Simulation summary

Formula & Symmetry & System & experiment & Theory & Result \\
\hline
AlCsTe2 & Ama2, no. 40 & - & - & DFT (PBEsol) & calculated minimum direct energy gap 2.138 eV \\
Li4Sc3InTe8 & C2/m & - & - & HSE06 hybrid DFT & cell volume per atom 26 A^3/atom \\
molybdenum disulphide & P-6m2, no. 187 & at 2 GPa & MoS2 (2H, P63/mmc) at ambient pressure: hole mass = 0.8 m_e (in the basal plane, 20 K, ARPES) & rev-vdW-DF2 & orientationally averaged effective hole mass (harmonic average) 0.769 mₑ; 50th-percentile optical transition energy 3.913 eV \\
Co2Ru2Ni3 & R3m & - & - & SevenNet-l3i5 (machine-learned potential) & cell volume per atom 12 A^3/atom \\
Ti3LuN4 & P63/mmc, no. 194 & - & - & DFT (PBEsol) & ρ 7.731 g/cc; ⟨dNN⟩ 2.133 Å; unit-cell edge length a 3.041 Å; unit-cell parameter c 20.09 Å; average nearest-neighbor distance at the 6-coordinate Lu site 2.291 Å \\
SnCd2Se3S & Cm, no. 8 & +1.2% uniaxial strain along [001] & - & DFT (PBEsol) & orientationally averaged effective hole mass (harmonic average) 0.291 mₑ; E(ε) − E(0) 0.407 meV/atom; applied uniaxial stress (σ > 0 for tension) 0.456 GPa \\
Pd2Nb & Immm, no. 71 & +3% uniaxial strain along [100], other dimensions held & - & CHGNet 0.3.0 (machine-learned potential) & E(ε) − E(0) 9.660 meV/atom; applied uniaxial stress (σ > 0 for tension) 5.501 GPa \\
Al2Rh4FeAg & P4/mmm, no. 123 & - & - & DFT (PBEsol) & C13 181.9 GPa; C33 255.6 GPa; C44 115.8 GPa; maximum site-projected spin moment 3.183 Bohr magnetons; Poisson's ratio (Voigt–Reuss–Hill average) 0.334; polycrystalline longitudinal sound velocity 5.714 km s⁻¹ \\